Calculations on PrZnGa (P6̄m2) with r2SCAN yield a volume of 22.1 Å³/atom.

Calculations on Ca₄PbO₅ (R3̄m) with r2SCAN yield a volume of 14.5 Å³/atom.

With r²SCAN+rVV10, we obtain for BaTb₂O₄ (Pnma) a volume of 15.6 Å³/atom.

Calculations on Cu₃VO₄ (I4̄2m) with r²SCAN+rVV10 yield a volume of 11.3 Å³/atom.

Calculations on Lu₂ZnGeO₆ (P2₁/c) with r2SCAN yield a volume of 10.8 Å³/atom.

With r²SCAN+rVV10, we obtain for CaZn₂As₂ (P3̄m1) a volume of 20.5 Å³/atom. In experiments on it, the volume is 21.03 Å³/atom (diffraction).

Calculations on TiMnAs₂ (P3̄m1) with r2SCAN yield a volume of 17.4 Å³/atom.

Calculations on BeAlReO6 (P21) with r²SCAN+rVV10 yield a volume of 12.6 Å³/atom.

Calculations on Li2AlO2F (P-3m1) with r2SCAN yield a volume of 8.0 Å³/atom.

With vdW-DF-cx, we obtain for trigonal GeSb₄Te₇ a volume of 30.9 Å³/atom.

Calculations on Li₄GdCd₄ (I4/mmm) with r2SCAN yield a volume of 19.9 Å³/atom.

Calculations on VAu (P4/mmm) with PBE yield a volume of 16.0 Å³/atom.

Calculations on Cu₃Te₂ (P4mm) with r²SCAN+rVV10 yield a volume of 19.2 Å³/atom.

With r2SCAN, we obtain for KZnSb (P6̄m2) a volume of 31.5 Å³/atom. Experiment gives KZnSb (P63/mmc) a volume of 31.24 Å³/atom (diffraction).

Calculations on Li₂Ca₂La₂Te₅ (Imm2) with PBE yield a volume of 30.4 Å³/atom.

With r²SCAN+U+rVV10, we obtain for MoO(PO₄) (P4/n) a volume of 11.3 Å³/atom. As measured, MoO(PO4) (Cc) has a volume of 12.23 Å³/atom (300 K, diffraction).